DFT results

With LDA, we obtain for CuSn3O4 [P4mm] (+1.6% biaxial strain in the (001) plane, other dimensions held) a N(E) within ~0.2 eV of E_F of 0.236 states/eV per atom. Calculations on NbOF2 [P4/mmm] with PBEsol yield a ρ_calc of 3.852 g/cm³, an avg. NN distance r_NN of 1.975 angstrom, a lattice constant a of 4.061 angstrom, a unit cell dimension c of 3.839 angstrom and an O-site bond length averaged over the 2 nearest neighbours of 1.920 angstrom. Calculations on TaNbMo3 [R3m] (+1.2% uniaxial strain along [1-100]) with PBE yield a N(E) within ~0.2 eV of E_F of 0.532 states/eV per atom, a total energy per atom referenced to zero strain of 1.469 meV/atom and a uniaxial stress σ (positive in tension) of 2.583 GPa. With PBE+D3(BJ), we obtain for PbHgTe2 [R3m] (+2.4% biaxial strain in the (0001) plane) an effective mass of electrons of 0.25 m₀. Calculations on In3V3N8 [Pm] with PBE (remark: doubtful) yield a ΔH_f of -0.23 eV atom⁻¹. With PBEsol, we obtain for CoPt2Ni [Pmmm] (+3% biaxial strain in the (100) plane, other dimensions held) an avg. NN distance r_NN of 2.666 angstrom, a shortest bond length from Ni to its first coordination sphere of 2.666 angstrom and a maximum first-shell Ni–neighbour separation r_max of 2.748 angstrom. With HSEsol, we obtain for a 2D sheet of SnGeS2 (remark: doubtful) a CBM depth below vacuum of 3.58 eV. With PET-MAD-S 1.6 (machine-learned potential), we obtain for LiNbS3 [R3c] (-3% biaxial strain in the (0001) plane) an atomic volume of 18.6 A^3/atom. Calculations on SrMnBi2 [I-4m2] (+2.25% uniaxial strain along [110]) with PBE yield a net spin moment of 0.00 μB per atom. With r2SCAN, we obtain for LiCaCoF6 [Cc] a net spin moment of 0.44 μB per atom. With PBEsol, we obtain for PbHgS2 [R-3m] an atomic volume of 22.8 A^3/atom. In the lab, unstrained K2CaC2O6 (R-3m) shows a volume of 13.76 Å³/atom (diffraction). With LDA, we obtain for K2CaC2O6 [R-3m] (-1% biaxial strain in the (10-10) plane) an atomic volume of 12.7 A^3/atom.